{"compound": "KNp(AsO4)2", "space_group": "C2/m", "method": "r2SCAN", "electron effective mass along the b axis [mₑ]": 2.2, "conduction-band effective mass 18° off the bc-plane normal [mₑ]": 15}
{"compound": "Bi3CaSe6", "space_group": "P21/m, No. 11", "method": "r2SCAN+rVV10", "DOS at the Fermi level [per eV per atom]": 0.38}
{"compound": "Hf2O9P2", "space_group": "Cmce, No. 64", "method": "r2SCAN", "hole effective mass along the a axis [mₑ]": 1.9, "mh* along b [mₑ]": 2.8, "effective hole mass along the crystallographic c axis [mₑ]": 36}
{"compound": "Nb3NiC", "space_group": "Cmcm", "method": "r2SCAN", "ε2 at 3 eV excluding the intraband (Drude) term": 18, "ε2 at 5 eV excluding the intraband (Drude) term": 12}
{"compound": "Ir", "space_group": "P63/mmc", "method": "r2SCAN", "CIELAB lightness L*": 89, "CIELAB a*": 3, "colour coordinate b*": 2, "CIE 1976 a,b chroma": 4}
{"compound": "ClCuO2Pb", "space_group": "Cmcm, No. 63", "method": "r2SCAN+U", "calculated Eg^dir [eV]": 0.91, "bandgap calculated with spin–orbit coupling (SOC) [eV]": 0.79, "calculated lowest direct energy gap with spin–orbit effects [eV]": 0.88}
{"compound": "BiInO8Ta2", "space_group": "P-1, No. 2", "method": "r2SCAN", "K/G": 2.12, "vl [km/s]": 5.21, "transverse acoustic velocity [km/s]": 2.80, "mean sound velocity vm [km/s]": 3.13, "T_Debye [K]": 399, "κph,min [W m⁻¹ K⁻¹]": 1.1}
{"compound": "CMnSc2Zn", "space_group": "P4/mmm, No. 123", "method": "r2SCAN", "2p orbital population per C atom (occupied states)": 3.6, "C 2p-band center vs. EF (occupied states) [eV]": -3.24}
{"compound": "C5H12Cl2N4OZn", "space_group": "P-1", "method": "r2SCAN+rVV10", "elastic tensor component C44 [GPa]": 8.9, "elastic tensor component C55 [GPa]": 4.5, "elastic tensor component C66 [GPa]": 5.1, "elastic tensor component C14 [GPa]": -2.3, "elastic tensor component C15 [GPa]": 1.0, "elastic tensor component C16 [GPa]": 0.6}
{"compound": "AuBi2In8", "space_group": "C2/m, No. 12", "method": "r2SCAN", "ε2 at 0.5 eV excluding the intraband (Drude) term": 116, "ε2 at 0.75 eV excluding the intraband (Drude) term": 85, "ε2 at 1 eV excluding the intraband (Drude) term": 72, "ε2 at 1.25 eV excluding the intraband (Drude) term": 55, "ε2 at 1.5 eV excluding the intraband (Drude) term": 40, "ε2 at 2 eV excluding the intraband (Drude) term": 24}
{"compound": "Ca2Pd4AlSi3", "space_group": "P-4m2", "method": "r2SCAN", "average volume per atom [Å³ per atom]": 17.7}
{"compound": "mixed-valence perovskite AuCsI3", "method": "r2SCAN+rVV10", "electron density-of-states effective mass [mₑ]": 1.3, "electron effective density of states (Nc) at 300 K [cm^-3]": 3.7e+19, "energy separation to the next conduction band [eV]": 1.86, "effective mass of a hole (m*h) [mₑ]": 0.20, "density of states effective mass of holes [mₑ]": 0.92, "effective valence band density of states (300 K) [cm^-3]": 2.2e+19}
{"compound": "AgBr3ClCs2", "space_group": "Amm2, No. 38", "method": "r2SCAN+rVV10", "electron density-of-states effective mass [mₑ]": 9.7, "electron effective density of states (Nc) at 300 K [cm^-3]": 7.5e+20, "separation between the lowest conduction band and the next one of the same spin [eV]": 2.79, "effective mass of a hole (m*h) [mₑ]": 4.3, "density of states effective mass of holes [mₑ]": 8.8, "effective valence band density of states (300 K) [cm^-3]": 6.6e+20}
{"compound": "Na3P2SbSr3", "space_group": "P-62m, No. 189", "method": "r2SCAN+rVV10", "E_above_hull [meV per atom]": 20, "E_coh per atom [eV atom⁻¹]": 3.11, "mass density [g/cm^3]": 3.53, "heat of formation with spin-orbit effects included [eV atom⁻¹]": -0.988}
{"compound": "LaNbO4", "space_group": "Cmc21, No. 36", "method": "r2SCAN", "2p orbital population per O atom (occupied states)": 4.8, "O 2p-band center vs. VBM (occupied states) [eV]": -1.92}
{"compound": "Zr6RhN", "space_group": "P-1", "method": "r2SCAN", "ε2 at 0.5 eV excluding the intraband (Drude) term": 67, "ε2 at 0.75 eV excluding the intraband (Drude) term": 49, "ε2 at 1 eV excluding the intraband (Drude) term": 37, "ε2 at 1.25 eV excluding the intraband (Drude) term": 32, "ε2 at 1.5 eV excluding the intraband (Drude) term": 29, "ε2 at 2 eV excluding the intraband (Drude) term": 23}
{"compound": "C2H4O6P2Sn2", "space_group": "P21/c, No. 14", "method": "HSE06", "calculated band gap [eV]": 4.74}
{"compound": "Au3Sn2Y2", "space_group": "R-3m, No. 166", "method": "r2SCAN", "DOS at the Fermi level [per eV per atom]": 0.34}
{"compound": "IrZn2Al", "space_group": "I4/mmm", "method": "r2SCAN", "EFG tensor eigenvalue Vzz for Zn [×10²¹ V/m²]": -3.36, "electric field gradient asymmetry η at the zinc nucleus": 0.00, "size of the Zn NMR quadrupolar coupling CQ [MHz]": 9.91, "highest NQR transition frequency for Zn [MHz]": 2.97, "EFG tensor eigenvalue Vzz for Al [×10²¹ V/m²]": 3.63, "electric field gradient asymmetry η at the aluminum nucleus": 0.00}
{"compound": "CoGa5Sc", "space_group": "P4/mmm, No. 123", "method": "r2SCAN", "avg. Bader charge (Sc) [e]": 1.43, "avg. Bader charge (Co) [e]": -0.59, "avg. Bader charge (Ga) [e]": -0.17}
{"compound": "AuCl4Tl5", "space_group": "I4/m, No. 87", "method": "r2SCAN+rVV10", "EFG tensor eigenvalue Vzz for Cl [×10²¹ V/m²]": -0.36, "electric field gradient asymmetry η at the chlorine nucleus": 0.56, "size of the Cl NMR quadrupolar coupling CQ [MHz]": 0.717, "highest NQR transition frequency for Cl [MHz]": 0.377}
{"compound": "BaCu4S4", "space_group": "I4/m", "method": "r2SCAN", "wavelength at the reflectance minimum [nm]": 640, "reflectance at the dip [%]": 6}
{"compound": "Al2F7Rb", "space_group": "P2/m, No. 10", "method": "r2SCAN", "E_above_hull [meV per atom]": 42, "E_coh per atom [eV atom⁻¹]": 5.11, "mass density [g/cm^3]": 3.23}
{"compound": "CMo2", "space_group": "Pnnm, No. 58", "method": "r2SCAN", "remark": "metallic, and in good metals electrons carry most of the heat", "κe (Wiedemann–Franz, 300 K) [W m⁻¹ K⁻¹]": 33, "K/G": 1.95, "vl [km/s]": 7.54, "transverse acoustic velocity [km/s]": 4.16, "mean sound velocity vm [km/s]": 4.64, "T_Debye [K]": 597, "κph,min [W m⁻¹ K⁻¹]": 1.6, "experiment": "CMo2 (Pbcn): longitudinal speed of sound 6.906 km/s (polycrystal, ultrasonic pulse-echo), transverse speed of sound 3.905 km/s (polycrystal, ultrasonic pulse-echo), mean speed of sound 4.343 km/s (polycrystal, ultrasonic pulse-echo); CMo2 (α-CMo2, orthorhombic, carbon ordered, Pbcn): Debye temperature 473 K (calorimetric)"}